First-principles data

Al$_{4}$NiPt$_{3}$ (space group R3, rhombohedral), -2.4% biaxial strain in the (0001) plane
functional: EAM (force field)
volume per atom: 14.6 A^3/atom

VHfLi$_{2}$O$_{4}$ (space group P4/mmm, tetragonal)
functional: GGA-PBE
remark: doubtful: it includes the strain energy of another functional's geometry
E$_{form}$: -2.43 eV atom⁻¹

TaGaSr$_{2}$O$_{6}$ (space group I4/m, tetragonal)
functional: HSE06@PBE
calculated band gap: 6.02 eV

AlAgO$_{2}$ (space group P4/mmm, tetragonal), on the lattice of AgGaO2
functional: r2SCAN+D3(BJ)
remark: doubtful
density of states within about 0.2 eV of the Fermi energy: 0.094 states/eV per atom

TaCuAl10 (space group R-3)
functional: PET-OMat-S (machine-learned potential)
bulk modulus K: 92 GPa

Zn$_{7}$MgO$_{8}$ (space group Pm, monoclinic), -0.8% uniaxial strain along [010]
functional: r2SCAN+D3(BJ)
conduction-band effective mass: 0.21 m0

KF (space group Fm-3m)
functional: GGA-PBEsol
volume per atom: 18.6 A^3/atom
experiment: volume 19.11 Å³/atom (diffraction)

AlFeO$_{3}$ (space group R32, rhombohedral), at 6 GPa
functional: PBEsol+U
maximum local spin moment: 4.335 μ_B